Zn substituting for Ga (site 3 of 3) in Y2PdCu3Ga4 (C222) (1 in 12) was studied in r2SCAN+D3(BJ)-ATM+SOC, where its DOS near E$_{F}$ (about ±0.4 eV) equals 0.463 states/eV per atom.
Cu3Au-type TiIr$_{3}$ was studied in HSE, where its DOS near E$_{F}$ (about ±0.4 eV) equals 0.537 states/eV per atom.
Within GGA-PBEsol, Ti$_{8}$RuIr$_{15}$Al$_{8}$ (I-4m2) is found to have a DOS near E$_{F}$ (about ±0.4 eV) of 0.278 states/eV per atom.
Within r2SCAN+D3(BJ), a neutral Zn-on-Cu antisite in BaCuZnAl (R3m) (32-atom cell) is found to have a DOS near E$_{F}$ (about ±0.4 eV) of 0.528 states/eV per atom.
Within r²SCAN, neutral nitrogen at an interstitial site ($\mathrm{N_{i}}$) in ordered Hf$_{1.5}$Zr$_{0.5}$CTe (P3m1) (32-site supercell) is found to have a DOS near E$_{F}$ (about ±0.4 eV) of 0.246 states/eV per atom.
Within GGA-PBEsol, platinum on the nickel site (PtNi) in L12 Ni$_{3}$Si (on 1 of 24 sublattice sites) is found to have a DOS near E$_{F}$ (about ±0.4 eV) of 0.618 states/eV per atom.
Within MS-PBEl, AuTi4N3 (P63/mmc, #194) is found to have a DOS near E$_{F}$ (about ±0.4 eV) of 0.440 states/eV per atom.
Within r²SCAN, Ti$_{2}$NbN$_{3}$ (Immm) (with -2% equibiaxial strain applied parallel to (010)) is found to have a DOS near E$_{F}$ (about ±0.4 eV) of 0.394 states/eV per atom.
La$_{3}$Pt$_{2}$In$_{3}$ (P-62m) was studied in r²SCAN, where its DOS near E$_{F}$ (about ±0.4 eV) equals 0.597 states/eV per atom.
Neutral antisite silicon on the tin sublattice (SiSn) in ordered Ti$_{2}$Sn$_{0.5}$Si$_{0.5}$N (P-6m2) (32-site supercell) was studied in r²SCAN, where its DOS near E$_{F}$ (about ±0.4 eV) equals 0.534 states/eV per atom.
Within r²SCAN, SnPd7Te8 (P3m1) (close pair) is found to have a DOS near E$_{F}$ (about ±0.4 eV) of 0.518 states/eV per atom.
A neutral C vacancy in Hf3NbCN2 (Imm2) (35-atom cell) was studied in r²SCAN, where its DOS near E$_{F}$ (about ±0.4 eV) equals 0.426 states/eV per atom.
FeO (Fm-3m) was studied in r²SCAN, where its DOS near E$_{F}$ (about ±0.4 eV) equals 0.648 states/eV per atom, its spin polarisation of the electronic states near the Fermi level equals -99.68 % and its maximum spin magnetic moment on a single atom equals 3.622 μ_B. Experiment gives it an ordered moment of 4.03 μB (for Fe, for the composition Fe₀.₉₉O, at 8 K, by neutron diffraction, on a powder).
Sodium on the tin site (NaSn) in Cu$_{3}$Sn (P6$_{3}$/mmc) (on 1 of 6 sublattice sites) was studied in HSE, where its DOS near E$_{F}$ (about ±0.4 eV) equals 0.210 states/eV per atom.
Within r²SCAN, V3Pt2 (Fmmm) is found to have a DOS near E$_{F}$ (about ±0.4 eV) of 0.812 states/eV per atom.
Within rev-vdW-DF2, Hf$_{6}$GeAs$_{2}$ (P31m) is found to have a DOS near E$_{F}$ (about ±0.4 eV) of 0.449 states/eV per atom.
A neutral Mg-on-Pd antisite in BaMg4Pd (Pmma) (24-atom cell) was studied in HISS, where its DOS near E$_{F}$ (about ±0.4 eV) equals 0.525 states/eV per atom.
Indium on the silver site (InAg) in SrAg$_{3}$Al$_{2}$ (P6/mmm) (on 1 of 18 sublattice sites) was studied in r²SCAN, where its DOS near E$_{F}$ (about ±0.4 eV) equals 0.410 states/eV per atom.
Within r²SCAN, Ta$_{16}$V$_{2}$N$_{9}$ (C2/m) (small pair separation) is found to have a DOS near E$_{F}$ (about ±0.4 eV) of 0.398 states/eV per atom and an E(pair) − E(isolated defects) of 0.002 eV.
A neutral vacant copper site (VCu) (next to 6 Al and 6 Cu) in Ag$_{2}$Cu$_{3}$Al$_{2}$ (R3m) (28-site supercell) was studied in r²SCAN, where its DOS near E$_{F}$ (about ±0.4 eV) equals 0.297 states/eV per atom.
A neutral vacant titanium site (VTi) (next to 5 Se and 1 Te) in a sheet of ordered Hf$_{0.5}$Ti$_{0.5}$Se$_{1.75}$Te$_{0.25}$ (36-site supercell) was studied in r2SCAN+SOC, where its DOS near E$_{F}$ (about ±0.4 eV) equals 0.124 states/eV per atom.
Within HSE, a neutral Sn vacancy in Y3PtGa3Sn2 (P31m) (27-atom cell) is found to have a DOS near E$_{F}$ (about ±0.4 eV) of 0.368 states/eV per atom.
Within MS-B86bl, cobalt on the copper site (CoCu) (9-fold site) in SrNi$_{4}$Cu$_{8}$ (I4/mmm) (doped with 12.5% cobalt) is found to have a DOS near E$_{F}$ (about ±0.4 eV) of 0.640 states/eV per atom, a spin polarisation of the electronic states near the Fermi level of -30.49 %, a total magnetization of the cell of 2.866 μ_B and a maximum spin magnetic moment on a single atom of 1.935 μ_B.
Ni substituting for Fe in FeCo5 (R32) (1 in 4) was studied in GGA-PBEsol, where its DOS near E$_{F}$ (about ±0.4 eV) equals 1.143 states/eV per atom, its spin polarisation of the electronic states near the Fermi level equals -32.66 %, its total magnetization of the cell equals 38.77 μ_B and its maximum spin magnetic moment on a single atom equals 2.403 μ_B.
Platinum on the rhodium site (PtRh) (8-fold site) in Sc$_{3}$Rh$_{4}$Ga (R-3m) (on 1 of 16 sublattice sites) was studied in r2SCAN+SOC, where its DOS near E$_{F}$ (about ±0.4 eV) equals 0.384 states/eV per atom.
A neutral O interstitial in Ag12CuIn3 (P4/mmm) (32-atom cell) was studied in GAM, where its DOS near E$_{F}$ (about ±0.4 eV) equals 0.296 states/eV per atom.
NbMoN$_{2}$ (Pmma) was studied in GGA-PBEsol, where its DOS near E$_{F}$ (about ±0.4 eV) equals 0.417 states/eV per atom.
Neutral antisite strontium on the zinc sublattice (SrZn) in SrMg$_{2}$Zn$_{2}$ (I4/mmm) (25-site supercell) was studied in HSE, where its DOS near E$_{F}$ (about ±0.4 eV) equals 0.502 states/eV per atom.
Within HSE, ScHfN (P3m1) is found to have a DOS near E$_{F}$ (about ±0.4 eV) of 0.510 states/eV per atom.
Within r²SCAN, neutral antisite iridium on the scandium sublattice (IrSc) (11-fold site) in Sc$_{4}$IrCo$_{2}$ (R-3m) (28-site supercell) is found to have a DOS near E$_{F}$ (about ±0.4 eV) of 0.617 states/eV per atom.
Niobium on the tantalum site (NbTa) in TaCuGa$_{2}$ (P4/mmm) (on 1 of 8 sublattice sites) was studied in r2SCAN+SOC, where its DOS near E$_{F}$ (about ±0.4 eV) equals 0.208 states/eV per atom.
Yttrium on the strontium site (YSr) (15-fold site) in Sr$_{3}$Cu$_{4}$Al$_{2}$ (C2/m) (on 1 of 9 sublattice sites) was studied in HSE, where its DOS near E$_{F}$ (about ±0.4 eV) equals 0.400 states/eV per atom.